DFT-HSE06 run on ordered In0.125Ga0.875 in No. 139 finished: enthalpy of formation = 0.1 eV atom⁻¹
LDA+SOC run on UReB3 in No. 194, Zr on the U site, sublattice concentration 1/6 finished: ΔE_sub = -0.1 eV
DFT-PBEsol run on YZrAs in P4/nmm, (100) surface, 8.1 Å film finished: electronic density of states near the Fermi level (within about 0.2 eV) = 1.213 states/eV per atom
MACE-MPA-0 (machine-learned potential) run on L21 ZrCu2In finished: atomic volume = 17 Å³ per atom; vs experiment: volume = 16.15 Å³/atom (diffraction)
v2-sregTM run on Ta4MoS3Se7 in R3m, neutral Se vacancy (site 6 of 7), 45-atom cell finished: electronic density of states near the Fermi level (within about 0.4 eV) = 0.511 states/eV per atom
HSE06+D3 run on ordered PtS1.5Se0.5 in No. 12 finished: atomic volume = 21 Å³ per atom
DFT (LDA) run on Zr4Ag3 in I4/mmm, (100) surface, 6.7 Å film finished: computed band gap = 0.0 eV
DD-PBE0 run on CsNbP2O8 in No. 12 finished: computed widest DOS gap near the Fermi level E_F = 5.857 eV, computed E_gap (HOMO-LUMO) = 5.857 eV